Computed values

yttrium orthoniobate [P2/c, No. 13], in the InNbO$_4$ lattice; HSEsol+SOC; calculated band gap E$_g$ 5.1 eV [experiment: unstrained YNbO4 (monoclinic fergusonite, C2/c): band gap 4.55 eV (powder, UV-vis diffuse reflectance)]